Formula & Space group & Case & Functional & Remark & Result & observed \\
\hline
ZrPdZn & P63/mmc & (11-24) surface & r2SCAN & - & workfunction 4.0 eV & - \\
ZnNdSbO & No. 129 & - & r2SCAN & no self-trapped carrier was found & STH binding energy 0.00 eV & - \\
MgGeTeO6 & P-31c & (0001) surface & the study of adsorption in HSE06 (starting from r2SCAN's structures) & - & ΔE_H* (HSE06) 0.60 eV & - \\
SbTeSe4 & No. 10 & - & r2SCAN+rVV10 & - & density 5.78 g/cm³; E_hull (compound itself excluded from the hull) 39 meV per atom; E_coh 2.76 eV per atom; D(EF) 0.39 per eV per atom & - \\
ZnNi27Si26(211) & No. 221 & nonmagnetic calculation & r2SCAN & - & workfunction 4.9 eV & - \\
Sc5Pb3 & P63/mcm & - & r2SCAN+rVV10 & - & density 7.33 g/cm³; E_hull (compound itself excluded from the hull) -73 meV per atom; E_coh 4.41 eV per atom; D(EF) 0.57 per eV per atom & - \\
Bi3AsS6 & No. 11 & - & r2SCAN+rVV10 & - & density 5.78 g/cm³; E_hull (compound itself excluded from the hull) 71 meV per atom; E_coh 3.23 eV per atom & - \\
Ru2Ba3O9(11-26) & No. 167 & - & r2SCAN & - & surface energy σ 0.5 J/m^2 & - \\
CuBaSF & No. 129 & - & r2SCAN+rVV10 & - & elastic shear modulus 32 GPa; tensile modulus 84 GPa & - \\
Ga2Re & No. 70 & - & r2SCAN & - & density 12.44 g/cm³; E_hull (compound itself excluded from the hull) 108 meV per atom; E_coh 4.37 eV per atom; D(EF) 0.60 per eV per atom & - \\
HfAgRbTe3 & No. 11 & - & r2SCAN & - & mean atomic volume 33 Å³/atom & volume = 31.51 Å³/atom (diffraction) \\
SnMg2GeN4 & No. 31 & - & HSE06 & - & calculated minimum vertical gap between the valence and conduction bands 2.78 eV; calculated Eg^SOC 2.78 eV; density 4.85 g/cm³; E_hull (compound itself excluded from the hull) 19 meV per atom & - \\
MgGa2H8 & P-3m1 & - & r2SCAN+rVV10 & - & density 2.15 g/cm³; E_hull (compound itself excluded from the hull) 66 meV per atom; E_coh 2.43 eV per atom & - \\
Pd2Au5Zn & P4mm & (112) surface & r2SCAN & - & r2SCAN molecular adsorption energy of H2S -0.76 eV & - \\
AlGeSe & No. 166 & - & r2SCAN & - & B0 27 GPa & - \\
InSbS3 & No. 36 & - & the study of doping limits (r2SCAN+rVV10, against HSE06's band edges) & - & n-type dopability limit below the conduction-band minimum (CBM) 0.34 eV; p-type pinning level E_pin − E_VBM -0.34 eV & - \\